In<sub>11</sub>RhMo<sub>12</sub>O<sub>48</sub> (space group Cmmm, orthorhombic) was studied in r2SCAN+U, where its K<sub>0</sub> equals 212 GPa. BiSc<sub>15</sub>In<sub>32</sub>O<sub>72</sub> (space group P3, trigonal) was studied in DFT-r2SCAN, where its ΔE<sub>f</sub> equals -2.42 eV per atom. Within G0W0@r2SCAN (with r2SCAN's spin-orbit coupling added), InSnS3 (space group P-31m) is found to have a theoretical smallest direct gap from G0W0 with spin-orbit coupling of 1.94 eV and a theoretical E<sub>g</sub>,dir − E<sub>g</sub> (G0W0+SOC) of 0.74 eV. An Y-on-Sb substitution in Sb(N<sub>3</sub>)<sub>3</sub> (space group P-1, triclinic) was studied in the study of a defect (r2SCAN+rVV10, against HSE06's band edges), where its ΔH<sub>f</sub> of the defect at E<sub>F</sub> = E<sub>VBM</sub> + E<sub>g</sub>/2 in its most favorable growth limit equals -2.22 eV. Within r2SCAN+rVV10, 3R-TaS<sub>2</sub> (space group R3m, rhombohedral) is found to have a V/N of 19.6 Å³/atom. Experiment gives TaS2 (Fmm2) a volume of 35.06 Å³/atom (diffraction). Within DFT-HSE06, Co<sub>2</sub>P<sub>2</sub>O<sub>7</sub> (space group P2<sub>1</sub>/c, monoclinic) is found to have a maximum on-site magnetic moment of 2.62 μB, a saturation magnetization of 0.00 T and an energy gain of the FM state over the most stable alternative spin configuration of -3 meV per magnetic atom. Within DFT-r2SCAN, Br at infinite dilution in AlTi<sub>3</sub>N<sub>4</sub> (space group Pm-3m, cubic) is found to have a solution energy of Br on the N site of 4.11 eV, a N-site substitutional solution enthalpy of Br at solute saturation of 5.71 eV and a change in supercell volume on replacing one nitrogen atom with bromine of 17.7 Å³. YPO4 (space group P21/c) was studied in DFT-r2SCAN, where its V/N equals 11.3 Å³/atom. In experiments on YPO4 (I41/amd), the volume is 11.87 Å³/atom (diffraction). NdVGe3 (space group P63/mmc) was studied in DFT-r2SCAN, where its V/N equals 19.2 Å³/atom. ordered In<sub>0.5</sub>Ga<sub>0.5</sub>N (space group Pmc2<sub>1</sub>, orthorhombic) (start: r²SCAN) was studied in G0W0@r2SCAN, where its lowest direct E<sub>g</sub>^QP (G0W0 from r2SCAN) equals 1.65 eV and its G₀W₀/r²SCAN gap difference E<sub>g</sub>(direct) − E<sub>g</sub>(fundamental) equals 0.00 eV. Experimentally, In0.5Ga0.5N (alloy, wurtzite, P63mc) has a band gap of 1.75 eV (film, 295 K, optical absorption). Within DFT-r2SCAN, LiPb<sub>2</sub>NiO<sub>6</sub> (space group P1, triclinic) is found to have a G of 58 GPa and a Young's modulus of 146 GPa. the GdNiGa<sub>2</sub> (021) surface (space group Cmcm, orthorhombic) was studied in DFT-r2SCAN, where its γ<sub>surf</sub> equals 1.34 J m⁻².